Calculated properties

trigonal La2YLuO6 (lanthanum yttrium lutetium oxide) (space group P3m1, trigonal), biaxial ε∥ = -2.25%, (0001) plane by DFT (PBE) (remark: doubtful) -> conduction-band effective mass 1.54 m_e
tetragonal Li2VNbO6 (lithium vanadium niobium oxide) (space group P4/m, tetragonal) by DFT (PBE) (remark: doubtful) -> conduction-band effective mass 0.47 m_e
tetragonal SrCdF4 (strontium cadmium fluoride) (space group P4/nmm, tetragonal) by GLLB-SC -> conduction-band effective mass 0.75 m_e
cubic strontium titanate, [110] axis strained uniaxially by +2% by PW91 -> conduction-band effective mass 0.58 m_e [experimental value: SrTiO3 (Pm-3m): electron mass 1.5 mₑ (a cyclotron mass, at a low temperature, by quantum oscillations, on electron-doped single crystals)]
B1 rubidium fluoride by DFT (PBE) -> conduction-band effective mass 0.48 m_e
monoclinic Ga4AlAs5 (gallium aluminum arsenide) (space group Cm, monoclinic), [010] axis strained uniaxially by -2% by DFT (PBE) -> conduction-band effective mass 0.03 m_e
tetragonal MgHgZn2Te4 (magnesium mercury zinc telluride) (space group P-4m2, tetragonal), [100] axis strained uniaxially by -2.25% by DFT (PBE) -> conduction-band effective mass 0.07 m_e
Ti3Si3N8 (space group R-3m) by DFT (PBE) -> conduction-band effective mass 0.64 m_e
monoclinic Ge3Si3N8 (space group Pm, monoclinic) by rev-vdW-DF2 -> conduction-band effective mass 0.37 m_e
orthorhombic GeSi11 (space group Pmm2, orthorhombic), +3% strain along the [010] axis, no transverse cell relaxation by GFN1-xTB (tight binding) (remark: doubtful) -> conduction-band effective mass 0.40 m_e
monoclinic Ga4P3As (space group Cm, monoclinic), [010] axis strained uniaxially by -3% by DFT (PBE) (remark: doubtful) -> conduction-band effective mass 0.18 m_e
hübnerite (manganese tungstate), biaxial ε∥ = +4.5%, (100) plane by DFT (PBEsol) -> conduction-band effective mass 1.71 m_e
zinc-blende gallium arsenide (space group F-43m, cubic), biaxial ε∥ = -1.6%, (001) plane by GLLB-SC -> conduction-band effective mass 0.03 m_e [experimental value: unstrained GaAs (zincblende, F-43m): electron mass 0.068 m_e (300 K)]
orthorhombic Pb2Cs2Cl3IBr2 (space group Pmm2, orthorhombic), biaxial ε∥ = +2%, (001) plane by r2SCAN meta-GGA -> conduction-band effective mass 0.26 m_e
cinnabar (HgS) (space group P3221) by PBE+D3(BJ) (remark: doubtful) -> conduction-band effective mass 0.70 m_e [experimental value: HgS (zinc blende, F-43m): electron mass 0.05 m_e]
LaScO3 (space group R-3c) by DFT-LDA -> conduction-band effective mass 1.06 m_e
monoclinic TiSi2O6 (space group C2, monoclinic), -3.6% strain along the [010] axis, no transverse cell relaxation by DFT (PBEsol) (remark: doubtful) -> conduction-band effective mass 7.04 m_e
Bi3SbTe6, 2D sheet, ε_biax = +1.6% in plane by DFT (PBEsol) -> conduction-band effective mass 0.09 m_e
rhombohedral hafnium germanate (HfGeO4) (space group R-3m, rhombohedral) by DFT (PBEsol) -> conduction-band effective mass 0.37 m_e
rhombohedral In3GaO6 (indium gallium oxide) (space group R3, rhombohedral), +2.25% [0001]/[11-20] shear strain by DFT (PBE) -> conduction-band effective mass 0.15 m_e
hexagonal Sr3ReH7 (strontium rhenium hydride) (space group P6_3/mmc, hexagonal) by DFT (PBEsol) -> conduction-band effective mass 0.95 m_e
monoclinic Cu2GaAlO4 (copper gallium aluminum oxide) (space group C2/m, monoclinic) by DFT (PBE) -> conduction-band effective mass 0.53 m_e
rhombohedral BaAl2ZrO6 (barium aluminum zirconium oxide) (space group R32, rhombohedral), under 3 GPa by DFT (PBEsol) -> conduction-band effective mass 1.27 m_e
monoclinic GeSi3 (space group P2/m, monoclinic) by DFT (PBEsol) (remark: doubtful) -> conduction-band effective mass 0.42 m_e
InB3N2As2 (space group Imm2) by PBE+D3(BJ) (remark: doubtful) -> conduction-band effective mass 0.67 m_e
CdSnBr6 (space group R3) by DFT-LDA -> conduction-band effective mass 0.41 m_e
trigonal HfSiC2 (space group P3m1, trigonal) by r2SCAN meta-GGA -> conduction-band effective mass 0.64 m_e
rhombohedral Hf2ZrS6 (hafnium zirconium sulfide) (space group R-3, rhombohedral), biaxial ε∥ = +2.25%, (0001) plane by DFT (PBE) -> conduction-band effective mass 0.72 m_e
InScZnO4 (space group R3m) by DFT (PBEsol) -> conduction-band effective mass 0.26 m_e
monoclinic ScGa3O6 (scandium gallium oxide) (space group Cm, monoclinic) by DFT (PBEsol) -> conduction-band effective mass 0.30 m_e
Sr2ScTaO6 (space group Amm2), +3.6% shear strain between [001] and [100] by vdW-DF (remark: doubtful: the cell may not be fully relaxed) -> conduction-band effective mass 0.46 m_e
trigonal Al2AsSb (space group P3m1, trigonal) by RPBE (remark: doubtful: the gap is so narrow that the bands may be inverted) -> conduction-band effective mass 0.09 m_e